According to N12-SX, RbK3Na2As2 in P3m1 (-2% uniaxial strain along [11-20]) has a calculated smallest direct gap of 0.656 eV, an energy relative to the unstrained cell of 1.454 meV/atom and a uniaxial stress, positive in tension of -0.667 GPa. According to LDA (VWN), NaICl2 in R-3m has a calculated smallest direct gap of 2.369 eV. According to HSE06+D3(BJ), BSF in P3m1 has a calculated smallest direct gap of 6.019 eV. As measured, unstrained CsCdCl3 (P63/mmc) has an optical gap of 4.75 eV (optical absorption). According to HSE06@PBE, cubic CsCdCl3 in Pm-3m (+1.5% biaxial strain in the (001) plane) has a calculated smallest direct gap of 3.519 eV. At the TASK level, Li2GaAlO4 in I-4 shows a calculated smallest direct gap of 6.410 eV. At the DFT-HSE06 level, AgLaO2 in R-3m shows a calculated smallest direct gap of 4.293 eV. At the DFT-HSE06 level, PbGe2SSeTe in I4mm (on the lattice of Sn2PbSSeTe) shows a calculated smallest direct gap of 1.286 eV. In the lab, unstrained Bi2O3 (β, tetragonal, P-421c) shows a band gap of 2.58 eV. At the r2SCAN0+SOC level, HP-Bi2O3 (+0.8% biaxial strain in the (0001) plane) shows a calculated smallest direct gap of 3.715 eV, an energy relative to the unstrained cell of 0.695 meV/atom and a mean in-plane stress, positive in tension of 0.872 GPa. According to B3PW91, CdZn3S3Se in R3m (+1.5% shear strain between [0001] and [11-20]) has a calculated smallest direct gap of 2.644 eV. When CdP2 (P43212) is measured, the band gap is 2.02 eV (single crystal, 293 K). According to GW (G0W0 from PBE), alpha-CdP2 has a calculated smallest direct gap of 2.302 eV. Measurements on BaSnO3 (cubic perovskite, Pm-3m) find a smallest direct gap of 3.57 eV (single crystal, 300 K, STEM-EELS). At the rev-vdW-DF2 level, BaSnO3 in C2/m shows a calculated smallest direct gap of 2.324 eV. At the r2SCAN+D3(BJ) level, 1T-TiS2 (+2% uniaxial strain along [11-20], other dimensions held) shows a calculated smallest direct gap of 0.538 eV. According to DFT-PBEsol, NaAgF6 in R-3 (+1% uniaxial strain along [1-100]) has a calculated smallest direct gap of 1.681 eV. Experiment gives GaAs0.5Sb0.5 (alloy, F-43m) at ambient pressure a band gap of 0.81 eV. According to r2SCAN0, Ga2AsSb in P3m1 (at 8 GPa) has a calculated smallest direct gap of 1.188 eV. According to DFT-r2SCAN, NaAg3ZrSe4 in P-43m has a calculated smallest direct gap of 2.016 eV. At the DFT-HSE06 level, Heusler TiFe2Sn (+5.4% shear strain between [001] and [110]) shows a calculated smallest direct gap of 1.393 eV, an energy relative to the unstrained cell of 18.37 meV/atom and a shear stress of 8.220 GPa. At the PBEsol0 level, ZnBiI in Cmcm (+1.6% uniaxial strain along [001], other dimensions held) (remark: doubtful) shows a calculated smallest direct gap of 0.953 eV. At the DFT-HSE06 level, Na3Sr3P2Sb in P-62m shows a calculated smallest direct gap of 1.524 eV and a hole mass (harmonic mean over directions) of 0.387 m_e. According to DFT-r2SCAN, LaY2LuO6 in P3m1 (-1% biaxial strain in the (0001) plane) has a calculated smallest direct gap of 4.590 eV. Experimentally, unstrained SiC (cubic, F-43m) has a smallest direct gap of 6.0 eV (300 K). At the DD-r2SCANH level, 27R-SiC (-2% uniaxial strain along [0001]) shows a calculated smallest direct gap of 4.564 eV. At the evGW0@PBEsol level, AlSiP in P3m1 (-3% uniaxial strain along [0001]) shows a calculated smallest direct gap of 2.317 eV. At the HSE06+D3(BJ) level, CN2OS2 in P212121 (at 2 GPa) shows a calculated smallest direct gap of 3.526 eV. At the M05 level, Al6PAs2Sb3 in P3m1 (+1.5% biaxial strain in the (0001) plane) shows a calculated smallest direct gap of 1.494 eV. According to DFT-HSE06, La2PtO2 in I4/mmm has a calculated smallest direct gap of 1.511 eV. At the evGW@r2SCAN level, Mg6ZrS8 in Fm-3m shows a calculated smallest direct gap of 4.065 eV. Experimentally, ZnTe (P63mc) has a band gap of 2.3 eV (nanostructure, micro-photoluminescence of single nanowires at room temperature). According to DD-r2SCANH, wurtzite ZnTe in P63mc (+3.6% shear strain between [1-100] and [11-20]) has a calculated smallest direct gap of 2.374 eV. At the DFT-HSE06 level, Li4CaSb2 in R-3m shows a calculated smallest direct gap of 2.179 eV. According to DFT-HSE06, Cs2SrCdCl6 in Fm-3m (+1.6% biaxial strain in the (110) plane, other dimensions held) has a calculated smallest direct gap of 5.379 eV, an energy relative to the unstrained cell of 3.072 meV/atom and a mean in-plane stress, positive in tension of 0.893 GPa. At the r2SCAN0 level, SrCa3Ge2O8 in Pm shows a calculated smallest direct gap of 5.799 eV. According to AM05, Cs3AgMoWO8 in P3m1 has a calculated smallest direct gap of 3.634 eV. According to DFT-PBEsol, Ba4PoTe3 in Pm-3m (+1.6% biaxial strain in the (001) plane) has a calculated smallest direct gap of 1.432 eV. According to DFT-HSE06, CsPb2F5 in I4/mmm (-0.8% uniaxial strain along [100]) has a calculated smallest direct gap of 4.820 eV.